crystal & space group & method & remark & cell volume per atom [Å3/atom] & experiment \\
\hline
cubic SnSrO3 & - & revPBE & - & 14.4 & SnSrO3 (Pnma): volume = 13.07 Å³/atom (diffraction) \\
GaGdMg & P-62m & PBEsol & - & 22.3 & - \\
GaIn5As2P4 & Pm & LDA & - & 24.8 & - \\
Hf4C3N & Pm-3m & PET-MAD-S 1.6 (machine-learned potential) & - & 12.3 & - \\
monoclinic GaInO3 & - & PBEsol & - & 12.4 & GaInO3 (P63/mmc): volume = 11.42 Å³/atom (diffraction) \\
wurtzite GaN & P6_3mc & PBE & - & 12.2 & volume = 11.52 Å³/atom (diffraction) \\
A15 SnV3 & - & AM05 & - & 14.7 & volume = 14.99 Å³/atom (diffraction) \\
SnMg2SiN4 & Pc & MACE-MPA-0 (machine-learned potential) & - & 12.6 & - \\
rock-salt YAs & - & PBEsol & - & 23.7 & volume = 24.21 Å³/atom (diffraction) \\
SnSb2Te4 & C2/m & r²SCAN & doubtful: the cells may differ in a second way, such as a distortion that only some of them made, so their differences needn't come from the stated change & 31.9 & SnSb2Te4 (R-3m): volume = 31.94 Å³/atom (diffraction) \\
CoF2 & P4_2/mnm & PBEsol & - & 11.2 & volume = 11.68 Å³/atom (diffraction) \\
Mo2Ta3 & Fmmm & MACE-MPA-0 (machine-learned potential) & - & 17.2 & - \\
BiSrS2F & P4/nmm & MACE-MPA-0+D3(BJ) (machine-learned potential) & - & 22.8 & volume = 22.98 Å³/atom (300 K, diffraction) \\
BN & P-6m2 & rVV10 & - & 9.1 & BN (F-43m): volume = 5.91 Å³/atom (diffraction) \\
Pt & Fm-3m & optB88-vdW & - & 15.8 & volume = 15.09 Å³/atom (diffraction) \\
ordered W0.75Mo0.25 & R-3m & PET-OMat-S (machine-learned potential) & - & 16.1 & - \\
ordered CsBr0.5Cl0.5 & P4/mmm & revPBE+D3 & - & 41.4 & - \\
InGaP2 & Pmn21 & MACE-MPA-0 (machine-learned potential) & - & 23.7 & - \\
Al4C2Si & R-3m & PET-OMAD-S (machine-learned potential) & - & 14.0 & - \\
Li9BiSb2 & Immm & PET-OMAD-S+D3(BJ) (machine-learned potential) & - & 16.0 & - \\
Cu2Au & P-3m1 & PBE & - & 14.4 & - \\
Zr2Hf2N3 & R3m & PBE & - & 13.6 & - \\
ordered Mo0.75W0.25Si2 & Immm & PET-OMAD-S (machine-learned potential) & - & 13.3 & - \\
ordered Ta0.5Nb0.5C & P-6m2 & PBE & - & 13.2 & - \\